Simulation summary

According to LDA, Sb2MnFeO6 in No. 146 (remark: not the ground state) has a largest spin moment on one atom of 3.624 μB.
At the PBE level, the (100) facet of VNbO4 in No. 44 (7.9 Å thick film) shows a largest spin moment on one atom of 1.905 μB.
At the HSE03 level, a thin (100)-oriented layer of MnCoF4 (approximately 10 Å in thickness, {110}-oriented in the parent tetragonal frame, bromine in place of the outermost fluorine) shows a largest spin moment on one atom of 4.260 μB.
At the PBE level, a neutral nitrogen vacancy in AgNO3 in No. 161 (calculated in a cell of 40 atoms) shows a largest spin moment on one atom of 0.293 μB.
According to PBE+U, VOCl in No. 59 has a largest spin moment on one atom of 1.858 μB. When it is measured, the ordered moment is 1.3 μB (for V, 2 K, neutron powder diffraction).
At the LDA level, L21 Co2MnSi shows a largest spin moment on one atom of 2.841 μB. Measurements on it find an ordered moment of 3.6 μB (L21, for Mn).
At the PBEsol level, O3-type NaCrS2 in No. 166 shows a largest spin moment on one atom of 2.889 μB. In experiments on NaCrS2 (R-3m), the ordered moment is 2.48 μB (for Cr, powder neutron diffraction).
According to PBE+D3(BJ), a two-dimensional structure of VOF in No. 59 (2 layers thick) has a largest spin moment on one atom of 1.843 μB.